Ba5Gd8Zn4O21 (I4/m): theory against experiment

Volume: calculated: DFT-r2SCAN 14.65 Å³/atom | expt.: 14.70 Å³/atom (diffraction)